Computed values

Measurements on Na2S (Fm-3m) find a volume of 23.39 Å³/atom (diffraction).
Q: What does MACE-MPA-0 (machine-learned potential) give for sodium sulfide (P63/mmc)?
A: The volume is 20.9 Å³/atom.

In the lab, unstrained Ge (Fd-3m) shows a volume of 22.63 Å³/atom (diffraction).
Q: What does SevenNet-l3i5 (machine-learned potential) give for hexagonal-diamond germanium (+1.5% biaxial strain in the (0001) plane)?
A: The volume is 24.3 Å³/atom.